Simulation summary

Q: What does r²SCAN+D3(BJ)-ATM give for Cs2Cu2SSe (space group Amm2)?
A: The calculated band gap E_g is 1.8 eV.

Q: What does DD-r²SCANH give for NaBrF2 (space group P6_3/mmc) (-1.5% uniaxial strain along [0001])?
A: The calculated band gap E_g is 5.8 eV.

Q: What does DD-RSH-CAM give for MgGa2GeN4 (space group I-42m)?
A: The calculated band gap E_g is 3.9 eV.

Q: What does DD-PBE0 give for Sr4N2HBr (space group R-3m)?
A: The calculated band gap E_g is 3.3 eV.

Task: estimate the M06-SX result for ZnCdSSe (space group Cm).
Answer: calculated band gap E_g 2.2 eV
In the lab, Cd0.5Zn0.5S0.5Se0.5 (wurtzite, P63mc) shows a band gap of 2.45 eV (film, 300 K, optical transmission).

Task: estimate the HSE06 result for TaPd (space group P4/nmm) (+3% biaxial strain in the (001) plane).
Answer: calculated band gap E_g 0.0 eV

Task: estimate the PBEsol result for Ta8AlGaGe2 (space group P422) (+1.2% biaxial strain in the (001) plane).
Answer: calculated band gap E_g 0.0 eV

Q: What does HSE06 give for RuNiCuAl2 (space group I4mm) (+1.2% uniaxial strain along [110])?
A: The calculated band gap E_g is 0.0 eV.

Task: estimate the r2SCAN result for Co2Al2Ge (space group C2/m).
Answer: calculated band gap E_g 0.0 eV

Q: What does HSE06+D3(BJ) give for C6Br4O6Ru2 (space group C2/m) (at 0.5 GPa)?
A: The calculated band gap E_g is 3.5 eV.

Task: estimate the HSE06 result for Pd4Mg3Al (space group I4/mmm).
Answer: calculated band gap E_g 0.0 eV

Q: What does HSE06 give for α-Bi2O3 (space group P21/c)?
A: The calculated band gap E_g is 3.2 eV.
In experiments on Bi2O3 (P21/c), the band gap is 2.85 eV (α, monoclinic).

Q: What does HSE06 give for Lu2TeSeH2 (space group P-6m2) (2 + 2 superlattice)?
A: The calculated band gap E_g is 2.0 eV.

Q: What does r²SCAN+rVV10 give for Hg4SiGe3Te4 (space group P3m1)?
A: The calculated band gap E_g is 0.0 eV.

Q: What does LDA give for IrNiCu2 (space group P4mm)?
A: The calculated band gap E_g is 0.0 eV.

Task: estimate the HSE06 result for ordered MgS0.5Se0.5 (space group I-42d).
Answer: calculated band gap E_g 4.0 eV

Q: What does rev-vdW-DF2 give for Sn2Ge2SSe3 (space group Pm) (+2% biaxial strain in the (001) plane)?
A: The calculated band gap E_g is 0.9 eV.

Q: What does HSE06 give for InGaPAs (space group Pmm2)?
A: The calculated band gap E_g is 1.1 eV.

Q: What does HSE06 give for RbCs2P (space group Fm-3m)?
A: The calculated band gap E_g is 1.1 eV.

Q: What does optB88-vdW give for paraelectric BaAl2O4 (+5.4% shear strain between [1-100] and [0001])?
A: The calculated band gap E_g is 4.1 eV.
As measured, BaAl2O4 (P63) has an optical gap of 6.5 eV (roughly, at 10 K, by ultraviolet excitation spectroscopy, on a powder).

Q: What does PBEsol give for Ca2PBr (space group R-3m) (on the lattice of Ca2PI)?
A: The calculated band gap E_g is 1.6 eV.

Q: What does HSE12s give for ordered Sn2Se0.5S2.5 (space group Pm)?
A: The calculated band gap E_g is 0.0 eV.

Task: estimate the r2SCAN result for Zr3Si5 (space group P-62m).
Answer: calculated band gap E_g 0.0 eV

Task: estimate the vdW-DF-cx result for La2InCuSi2 (space group P-6m2) (on the lattice of La2AgCuSi2).
Answer: calculated band gap E_g 0.0 eV